{"formula": "Ta2NiIrPt2Zn2", "sg": "C222, No. 21", "xc": "r²SCAN", "density of states within about 0.2 eV of the Fermi level [states/eV per atom]": 0.591}
{"formula": "cinnabar-type mercury telluride", "case": "+1% (11-20) biaxial strain", "xc": "r²SCAN", "volume [Å³ per atom]": 33.3, "experiment": "unstrained HgTe (F-43m): volume = 33.50 Å³/atom (diffraction)"}
{"formula": "chalcopyrite NaPN2", "sg": "I-42d", "xc": "r²SCAN", "computed smallest direct gap [eV]": 5.448}
{"formula": "SrFeF6 (strontium iron fluoride)", "sg": "R-3, No. 148", "xc": "SOGGA11", "remark": "doubtful", "formation energy [eV per atom]": -2.59}